We ran PET-OMat-S (machine-learned potential) on chalcopyrite AgAlTe₂ ((001)-plane biaxial strain: +0.8%) and found that its atomic volume is 32 Å³ per atom. In the lab, unstrained AgAlTe2 (I-42d) shows a volume of 29.31 Å³/atom (diffraction).